Q: What does DFT-PBEsol give for Br2 Cd1 Cl1 Rb1 (P2₁/m) ((001) plane strained biaxially by +0.75%)?
A: The calculated energy gap is 3.0 eV.

Q: What does DFT-r2SCAN give for LuScAu2O6 (P2/m) (+1.5% biaxial strain in the (100) plane)?
A: The frequency of the lowest Γ-point optical mode (negative values denote imaginary frequencies) is 65.92 cm^-1.

Task: estimate the MS-B86bl result for Ni4N (Pm-3m) (-1.2% biaxial strain in the (001) plane).
Answer: energy relative to the unstrained structure -1.239 meV atom⁻¹ and mean biaxial stress (tension positive) -5.075 GPa

Task: estimate the DFT-HSE06 result for Al4 Nb1 Ru1 Ti2 (Pmmm) (remark: doubtful: it includes the strain energy of another functional's geometry).
Answer: ΔHf -0.5 eV atom⁻¹

Task: estimate the GW (G₀W₀@HSE06) result for Ca1 Cd2 O4 Zn1 (Imma).
Answer: calculated energy gap 2.2 eV

Task: estimate the DFT-PBEsol result for Al1 Nb1 O4 (F-43m) (remark: without LO-TO splitting).
Answer: top zone-centre optical mode 1024 cm^-1

Q: What does r2SCAN+rVV10 give for Au5 Mn1 (Cmmm)?
A: The mean atomic volume is 17 Å³/atom.

Task: estimate the DFT-r2SCAN result for Ni1 Ru1 Zn2 (P4/mmm) (keeping the FeNiZn₂ lattice).
Answer: DOS within ~0.2 eV of EF 0.817 states/eV per atom and average electron speed at the Fermi level 3.831 10⁵ m/s

Q: What does DFT-HSE06 give for L10 NbIr ((110) plane strained biaxially by -0.8%)?
A: The calculated energy gap is 0.0 eV.
As measured, unstrained NbIr (phase not stated) has a band gap of 0 eV (a metal, no gap).

Task: estimate the DFT-r2SCAN result for V3B4 (Immm) (-2% uniaxial strain along [100]).
Answer: maximum first-shell V–neighbour separation r_max 2.361 angstrom and strain averaged over the two transverse directions 0.361 %

Task: estimate the DFT-HSE06 result for Bi2 In2 S1 (R-3m).
Answer: mean atomic volume 28 Å³/atom

Q: What does PET-OMat-S (machine-learned potential) give for Ge1 Pb1 Si1 (C2/m)?
A: The ΔHf is 0.3 eV atom⁻¹.

Q: What does rigid-ion Morse (force field) give for Ba3 O4 Sr1 (Pm-3m) (+1.5% [110]/[001] shear strain)?
A: The energy relative to the unstrained structure is 0.267 meV atom⁻¹ and the shearing stress (τ) is 0.286 GPa.

Task: estimate the PET-OMat-S (machine-learned potential) result for Pt2 Zr1 (I4/mmm).
Answer: ΔHf -1.0 eV atom⁻¹

Task: estimate the SevenNet-0 (machine-learned potential) result for Pb1 V3 (Cmcm) (remark: doubtful).
Answer: mean atomic volume 16 Å³/atom
In experiments on Pb1 V3 (Pm-3n), the volume is 15.04 Å³/atom (diffraction).

Task: estimate the AM05 result for Hf1 Sr2 Te4 (Pbam).
Answer: hole effective mass (harmonic mean over directions) 0.360 m0